## Ta5Nb3Au2 in Amm2
PBEsol results
E<sub>form</sub>: -0.07 eV per atom

## PrNiO<sub>3</sub> in R-3c
PBEsol+U results
magnetic moment: 0.60 μB per atom

## Pd<sub>10</sub>ZnCd in C2/m
r2SCAN results
volume per atom: 15.1 Å³/atom

## Cs<sub>2</sub>LiAlCl<sub>6</sub> in P-3m1
r2SCAN results
min. optical phonon freq. at Γ (imag. as negative): 40.20 cm-1
average high-frequency dielectric constant: 2.677
direction-averaged n(0): 1.636
birefringence (n<sub>e</sub> − n<sub>o</sub>): 0.002

## Be<sub>4</sub>Se<sub>3</sub>O in P-43m
HSE06 results
calculated band gap: 2.52 eV

## Li<sub>3</sub>PTeSe<sub>3</sub> in Cm, -0.75% isotropic strain within the (100) plane
r2SCAN results
strain energy E<sub>s</sub>: 0.519 meV atom⁻¹
average in-plane stress (tensile positive): -0.433 GPa

## LiAlGe in F-43m
LDA results
volume per atom: 17.2 Å³/atom
lab value: volume = 17.81 Å³/atom (293 K, diffraction)

## Ta<sub>2</sub>CrRu in Fm-3m
LAK results
density of states within about 0.2 eV of the Fermi energy: 0.208 states/eV per atom
average v<sub>F</sub>: 4.123 10⁵ m/s

## Zr<sub>3</sub>N in P6<sub>3</sub>22
LDA results
E<sub>form</sub>: -1.15 eV per atom

## LiYSe<sub>2</sub> in P3m1
MS2 results
harmonic average of the effective mass of holes over crystal directions: 0.513 m_0

## ZrV2CN2 in Imm2, on the lattice of ZrNb2CN2
r²SCAN+rVV10 results
density of states within about 0.2 eV of the Fermi energy: 0.707 states/eV per atom

## Rb2AgRhF6 in Fm-3m
mBJ results
calculated band gap: 2.94 eV

## TiSiO4 in Pnc2
PBEsol results
harmonic average of the effective mass of holes over crystal directions: 1.417 m_0
VRH shear modulus G: 117.9 GPa
E<sub>Hill</sub>: 307.7 GPa
Poisson's ratio (Voigt–Reuss–Hill average): 0.305
polycrystalline longitudinal sound velocity: 9.805 km/s

## ZrTiV4Mo6 in C2/m
PBEsol results
polycrystalline longitudinal sound velocity: 5.641 km/s
speed of sound (shear waves, polycrystal): 2.312 km/s
θ<sub>D</sub> from elastic constants: 317.1 K

## ZrAuZn<sub>4</sub> in P6/mmm, +0.8% isotropic strain within the (11-20) plane
PBEsol results
density of states within about 0.2 eV of the Fermi energy: 0.404 states/eV per atom
strain energy E<sub>s</sub>: 1.428 meV atom⁻¹
average in-plane stress (tensile positive): 1.723 GPa

## MoCrN in P4/nmm, lattice parameters set to NbCrN values
SCAN results
density of states within about 0.2 eV of the Fermi energy: 0.460 states/eV per atom

## CaClI in C2/m, uniaxial strain ∥ [001]: -3%
PBEsol+D3 results
volume per atom: 31.6 Å³/atom

## Li<sub>3</sub>MoS<sub>3</sub>F<sub>3</sub> in R3
PBEsol results
remark: without LO-TO splitting
maximum zone-center phonon frequency (no LO-TO splitting): 487 cm-1

## Na<sub>2</sub>YAgI<sub>5</sub>Br in P1
PET-OMat-S (machine-learned potential) results
volume per atom: 39.7 Å³/atom

## AlNiCu4 in P4/mmm
PBEsol results
remark: doubtful: it relaxed to a cell whose proportions differ from the given one's by over 8%
volume per atom: 11.6 Å³/atom

## CaAgSeCl in R-3m, +1.5% isotropic strain within the (0001) plane
r²SCAN+D3(BJ) results
calculated band gap: 2.10 eV

## ThNF in R-3m, +2.25% biaxial strain in the (0001) plane
SevenNet-0 (machine-learned potential) results
min. optical phonon freq. at Γ (imag. as negative): 78.58 cm-1

## Mg<sub>2</sub>CdZn<sub>2</sub>O<sub>5</sub> in Imm2
PBEsol results
remark: doubtful
harmonic average of the effective mass of holes over crystal directions: 0.832 m_0

## Li<sub>2</sub>ClBr in P-4m2, P = 0.5 GPa
r2SCAN results
min. optical phonon freq. at Γ (imag. as negative): 88.37 cm-1
average high-frequency dielectric constant: 2.558
direction-averaged n(0): 1.599
birefringence (n<sub>e</sub> − n<sub>o</sub>): -0.001